Zr10AlGaSn6 (space group P-31m) by r2SCAN meta-GGA -> lattice constant a 8.703 Å, lattice constant c 5.896 Å
HfTi5N6 (space group P-1), C-for-N substitution (next to 2 Hf and 4 Ti), substituted fraction x = 1/12 by RPBE -> density of states within about 0.4 eV of the Fermi level 0.393 states/eV per atom
CaLi2, (10-10) film, about 11 Å thick by BLYP -> work function 2.45 eV
NaTaO3 (space group R-3c) by DFT (PBEsol) -> calculated band gap 2.65 eV; vs measured: NaTaO3 (orthorhombic, Pnma): band gap 4.1 eV (direct)
anti-PbCl2-type Rb2S by PET-OMat-S (machine-learned potential) -> volume 36.6 Å³/atom; vs measured: Rb2S (Fm-3m): volume 37.31 Å³/atom (diffraction)
Zr3CN2 (space group P-3m1) by AM05 -> density of states within about 0.4 eV of the Fermi level 0.269 states/eV per atom
β-tin Si (space group I41/amd), substitutional In, substituted fraction x = 1/48 by PET-OMAD-S (machine-learned potential) -> substitution energy 0.79 eV
SnGeSi2O8 (space group P-1) by WC -> calculated band gap 2.28 eV
PdFe (space group R-3m), (11-20) surface, 9.5 Å film by DFT (PBE) -> work function 4.34 eV
Ti4CN3 (space group C2/m), (010) surface, 7.5 Å film by DFT (PBEsol) -> work function 3.39 eV
tetragonal SrTiO3 (space group I4/mcm), Hf substituting for Ti, 1 in 8 by DFT (PBEsol) -> lattice constant a 5.532 Å, lattice constant c 7.872 Å, mean distance from the doped site to its 6 nearest neighbours 2.038 Å, change in volume per atom 2.062 %
InGa3N3As (space group Cm) by DFT (PBEsol) -> energy of formation -0.10 eV/atom
GaAl2N3(11-20) surface (space group P3m1), 4.7-Å-thick slab by HSE06@PBE -> ionization energy 6.22 eV
bcc Fe(001) surface, 5.7-Å-thick slab by DFT-LDA -> net moment 2.71 μB/atom
ZrN (space group P63/mmc), neutral Zr monovacancy, supercell size: 36 atoms by DFT (PBE) -> density of states within about 0.4 eV of the Fermi level 0.283 states/eV per atom
polar orthorhombic ZrO2(100) surface, 10.6-Å-thick slab by DFT (PBE) -> electron affinity 3.33 eV; vs measured: ZrO2 (phase not stated): electron affinity 2.4 eV
YTaO4(100) surface (space group I-4m2), 8.0-Å-thick slab by HSE06@PBE -> electron affinity 2.38 eV
MoSeTe, free-standing 2D crystal by PBE0@PBE -> calculated band gap 2.51 eV
β-Si3N4, C-for-N substitution (site 1 of 2), substituted fraction x = 1/16 by DFT (PBE) (remark: doubtful: it includes the strain energy of another functional's geometry) -> substitution energy 3.31 eV
HfZrSi2O8 (space group I-4m2), Sb substituting for Si (site 2 of 2), 1 in 6 by SevenNet-l3i5 (machine-learned potential) -> substitution energy 6.42 eV
Si3Ge (space group P-4m2) by DFT-LDA -> volume 20.5 Å³/atom
chalcopyrite AgGaSe2 (space group I-42d) by DFT (PBE) -> lattice constant a 6.052 Å, lattice constant c 11.28 Å; vs measured: a = 5.99 Å (298 K)
HfSe2 (space group P21/c) by MACE-MPA-0 (machine-learned potential) -> energy of formation -1.17 eV/atom
Nb2VSn (space group Ama2) by AM05 -> energy of mixing from V3Sn and Nb3Sn in the Pm-3n structure 35.23 meV/atom
Hf2GeSiO8 (space group I-4), neutral O interstitial, 24-atom cell, chemical potentials of the pure elements by DFT (PBEsol) -> defect formation energy 2.24 eV
LiBiCl2Br2 (space group Cmmm) by PBE+D3(BJ) -> energy of formation -1.29 eV/atom
w-BN (space group P63mc), C substituting for N, 1 in 18 by DFT (PBEsol) -> lattice constant a 2.547 Å, lattice constant c 4.222 Å, mean distance from the doped site to its 4 nearest neighbours 1.580 Å, change in volume per atom 0.800 %
Bi4Sb4Te11Se (space group Pm) by PBE+D3(BJ) -> energy of mixing from BiSbTe3 and BiSbSe3 in the C2/m structure 6.810 meV/atom
In8PAs7 (space group I-42m), neutral P antisite on the As site (site 2 of 3), supercell size: 32 atoms by DFT (PBE) -> calculated gap between filled and empty levels 0.000 eV
CoCu(11-20) surface (space group P-6m2), 7.4-Å-thick slab by r2SCAN meta-GGA -> work function 4.48 eV
NbRu2Ir (space group P4/mmm), neutral Ru vacancy, 32-atom cell by DFT (PBEsol) -> density of states within about 0.4 eV of the Fermi level 0.912 states/eV per atom
MoWSe4 (space group P-3m1), neutral Se antisite on the Mo site, supercell size: 36 atoms by PBE+D3(BJ) (remark: doubtful) -> net spin moment of the cell 0.397 μB, largest spin moment on one atom 0.142 μB